Calculated properties

Task: estimate the r²SCAN+rVV10 result for orthorhombic Sc2ClF5 (space group No. 38).
Answer: formation energy per atom -3.95 eV/atom

Task: estimate the r²SCAN+rVV10 result for ScAl3C2O2 (space group P3m1).
Answer: formation energy per atom -1.65 eV/atom

Q: What does r²SCAN+rVV10 give for triclinic Sb3AsS6 (space group No. 2)?
A: The formation energy per atom is -0.26 eV/atom.

Task: estimate the r²SCAN result for Ba3Sr4Pd (space group I4/m).
Answer: formation energy per atom -0.14 eV/atom

Q: What does r²SCAN give for cubic TiCo2Zn (space group No. 225)?
A: The formation energy per atom is -0.29 eV/atom.

Q: What does HSE06 give for monoclinic AlF3 (space group No. 15)?
A: The formation energy per atom is -3.65 eV/atom.
Experiment gives AlF3 (R-3c) a formation enthalpy of -1504 kJ/mol (298 K).

Task: estimate the r²SCAN+rVV10 result for monoclinic Na2Tl10O5Cl2 (space group No. 10).
Answer: formation energy per atom -0.94 eV/atom

Q: What does r²SCAN give for LaMgCu2 (space group P63/mmc)?
A: The formation energy per atom is -0.15 eV/atom.

Task: estimate the r²SCANh result for TiO2(B) (space group C2/m).
Answer: formation energy per atom -3.29 eV/atom
Experimentally, TiO2 (phase not stated) has a formation enthalpy of -3.246 eV/atom (298.15 K).

Q: What does r²SCAN give for CaCuO2 (space group P4/mmm)?
A: The formation energy per atom is -1.99 eV/atom.

Q: What does r²SCAN give for tetragonal RbCrF3 perovskite?
A: The formation energy per atom is -2.88 eV/atom.

Q: What does r²SCAN give for tetragonal Zr2Ir (space group No. 140)?
A: The formation energy per atom is -0.73 eV/atom.

Q: What does r²SCAN give for Hf2NiPt (space group P21/m)?
A: The formation energy per atom is -0.86 eV/atom.

Task: estimate the HSE06 result for orthorhombic RbRa2Ta3O10 (space group No. 38).
Answer: formation energy per atom -2.90 eV/atom

Task: estimate the r²SCAN+D3 result for GdSeI (space group Pmmn).
Answer: formation energy per atom -1.92 eV/atom

Q: What does HSE06 give for cubic Mg3BeSe4 (space group No. 215)?
A: The formation energy per atom is -1.25 eV/atom.

Q: What does r²SCAN give for MoPt2-type VPt2?
A: The formation energy per atom is -0.60 eV/atom.
When it is measured, the formation enthalpy is -111.6 kJ/mol (direct synthesis calorimetry at 1473 K).

Task: estimate the rev-vdW-DF2 result for monoclinic MgSbSe2Br (space group No. 12).
Answer: formation energy per atom -0.85 eV/atom

Q: What does r²SCAN give for rhombohedral NaMnF3 (space group No. 146)?
A: The formation energy per atom is -2.91 eV/atom.

Task: estimate the r²SCAN+rVV10 result for tetragonal BaRuO4 (space group No. 88).
Answer: formation energy per atom -1.83 eV/atom

Q: What does r²SCAN+D4 give for monoclinic C4H6S6 (space group No. 5)?
A: The formation energy per atom is 0.04 eV/atom.

Q: What does r²SCAN give for hexagonal GdTaB4 (space group No. 191)?
A: The formation energy per atom is -0.75 eV/atom.

Task: estimate the r²SCAN+U result for triclinic MgFe2F6 (space group No. 1).
Answer: formation energy per atom -2.96 eV/atom

Task: estimate the r²SCAN+rVV10 result for trigonal SbAsTe3 (space group No. 144).
Answer: formation energy per atom 0.00 eV/atom

Task: estimate the r²SCAN+rVV10 result for rhombohedral RbNdTe2 (space group No. 166).
Answer: formation energy per atom -1.67 eV/atom

Q: What does r²SCAN give for monoclinic LiFe4HfN5 (space group No. 8)?
A: The formation energy per atom is -0.54 eV/atom.

Task: estimate the GGA-PBE result for Lu2O3 (space group Fddd).
Answer: formation energy per atom -3.34 eV/atom
Experiment gives Lu2O3 (cubic, Ia-3) a formation enthalpy of -1878.2 kJ/mol (298 K).

Q: What does r²SCAN give for orthorhombic La2MnGe6 (space group No. 38)?
A: The formation energy per atom is -0.45 eV/atom.

Task: estimate the r²SCAN result for HfW4C5 (space group P63/mmc).
Answer: formation energy per atom -0.16 eV/atom

Q: What does GGA-PBEsol give for hexagonal KNiSe (space group No. 194)?
A: The formation energy per atom is -0.54 eV/atom.

Q: What does r²SCAN give for Li2CoMn3O8 (space group R3m)?
A: The formation energy per atom is -2.02 eV/atom.

Task: estimate the r²SCAN+D4 result for triclinic HAsOBr2 (space group No. 2).
Answer: formation energy per atom -0.75 eV/atom